| formula | space group | theory | volume [Å³/atom] | measured |
|---|---|---|---|---|
| Y2Au2Te | P-6m2 | DFT-HSE06 | 26.7 | - |
| Ba2MnO3 | Immm | DFT-HSE06 | 17.2 | Ba2MnO3 (Cc): volume 17.88 Å³/atom (diffraction) |